DFT results

hybrid DFT (HSE06) run on Pb2SSe (Pmmm) finished: calculated widest gap near the Fermi level = 0.780 eV, calculated gap between filled and empty levels = 0.780 eV [experiment: PbS0.5Se0.5 (alloy, Fm-3m): band gap 0.33 eV (300 K)]
DFT (r2SCAN) run on Sc3Pt2Ga3, (10-10) film, roughly 12 angstroms thick, using the ordered phase's crystallographic axes, outermost platinum atoms replaced by palladium finished: work function = 3.6 eV
SevenNet-0 (machine-learned potential) run on Mn2FeGeN (I4/mcm), silicon dopant on a germanium site, 1 out of 8 finished: substitution energy = -1.0 eV
MACE-MPA-0 (machine-learned potential) run on LaRhGe (P6_3/mmc) finished: bulk modulus = 77 GPa
DFT (r2SCAN) run on LaAuCu4 (F-43m), cadmium dopant on a gold site, 1 out of 4 finished: density of states within about 0.4 eV of the Fermi level = 0.429 states/eV per atom
rVV10 run on VPt3S8 (P-3m1), Bi substituting for Pt (site 1 of 2), 1 in 9 (remark: doubtful) finished: net spin moment of the cell = 3.46 μB
hybrid DFT (HSE06) run on Y2Zr2N3 (C2/m), (001) surface plane, 16.6 Å thick layer (remark: doubtful: it includes the strain energy of another functional's geometry) finished: surface energy = 1.8 J/m²
hybrid DFT (HSE06) run on WAlO4 (C2/m), Ag substituting for W, 1 in 8 finished: calculated widest gap near the Fermi level = 1.664 eV, calculated gap between filled and empty levels = 1.664 eV, net spin moment of the cell = 1 μB, largest spin moment on one atom = 0.523 μB
PET-OMAD-S (machine-learned potential) run on Mg2CdS3 (Fdd2) finished: volume = 23 Å³ per atom
AM05 run on Ca2PN3 (Cmce), (001) surface plane, 5.6 Å thick layer (remark: doubtful: it includes the strain energy of another functional's geometry) finished: surface energy = 1.2 J/m²
hybrid DFT (HSE06) run on Hf2MnCo3 (R-3m) finished: density of states within about 0.4 eV of the Fermi level = 0.410 states/eV per atom, spin polarisation near the Fermi level = -3.67 %, largest spin moment on one atom = 3.276 μB
SevenNet-0 (machine-learned potential) run on MnFe2Pt2Ni (P4/mmm) (remark: not the ground state) finished: shear modulus (Hill average) = 66.79 GPa, Young's modulus (Hill average) = 186.5 GPa, elastic constant C11 = 514.4 GPa, elastic constant C12 = 245.3 GPa, elastic constant C13 = 224.7 GPa, elastic constant C33 = 341.1 GPa
HISS run on Nb5W4Mo (P4/mmm), (101) surface plane, 12.6 Å thick layer (remark: doubtful: it includes the strain energy of another functional's geometry) finished: surface energy = 3.6 J/m²
WC run on Fe6Pt3PdNi2 (P4/mmm), chromium dopant on an iron site (site 1 of 3), Cr doping level: 16.7% finished: density of states within about 0.4 eV of the Fermi level = 0.904 states/eV per atom, spin polarisation near the Fermi level = -27.13 %, net spin moment of the cell = 16.27 μB, largest spin moment on one atom = 2.827 μB
hybrid DFT (HSE06) run on C54 titanium digermanide, (110) surface plane, 8.6 Å thick layer finished: work function = 3.9 eV
DFT (r2SCAN) run on Rb2HfF6 (P-3m1), (11-20) surface, 9.1 Å film finished: surface energy = 0.3 J/m²
MACE-MPA-0 (machine-learned potential) run on PtTa2S4Se2 (C2/m) (remark: doubtful: it includes the strain energy of another functional's geometry) finished: formation energy = -0.8 eV per atom
hybrid DFT (HSE06) run on Pb2HgS3 (C2/m) finished: volume = 26 Å³ per atom
r2SCAN+SOC run on Mg2Pt9Ag (P4/mmm) finished: density of states within about 0.4 eV of the Fermi level = 0.741 states/eV per atom
AM05 run on RbC (Pnma), (010) surface, 11.7 Å film (remark: doubtful: it includes the strain energy of another functional's geometry) finished: surface energy = 0.3 J/m²
DFT-PBEsol run on Pb3SnS4 (C2/m) finished: volume = 25 Å³ per atom
DFT-PBEsol run on D022 vanadium trialuminide (I4/mmm), (100) surface plane, 3.7 Å thick layer finished: calculated band gap = 0.0 eV
hybrid DFT (HSE06) run on 3R beta-CuCNS, selenium dopant on a copper site, 1 out of 16 finished: substitution energy = 3.3 eV
DFT-PBEsol run on BaCaCu8P4 (C2/m) finished: formation energy = -0.4 eV per atom
hybrid DFT (HSE06) run on Be2Hf (Cmmm) finished: volume = 13 Å³ per atom
hybrid DFT (HSE06) run on Zr2O (P4_2/mnm), (001) surface plane, 9.8 Å thick layer finished: density of states within about 0.2 eV of the Fermi level = 0.517 states/eV per atom
DFT (LDA) run on RbCrCl3 (C2/c), neutral H interstitial, 40-atom cell, from the pure elements (remark: not the ground state; doubtful: it includes the strain energy of another functional's geometry) finished: formation energy = 0.2 eV
WC run on Al2CS (I-42d), (110) surface plane, 7.1 Å thick layer finished: ionization potential = 5.2 eV
DFT-PBEsol run on Pt4AuCu (P4/mmm), (110) surface plane, 7.8 Å thick layer finished: surface energy = 2.0 J/m²
HISS+SOC run on RbZnP (P-6m2), (11-20) surface plane, 8.1 Å thick layer finished: calculated band gap = 2.1 eV
HSE12+SOC run on Sc3GeS2 (P-3m1), (11-20) surface plane, 5.6 Å thick layer finished: calculated band gap = 0.0 eV
MVS run on Ta4NbMo5 (P4/mmm), (101) surface plane, 9.4 Å thick layer finished: work function = 3.9 eV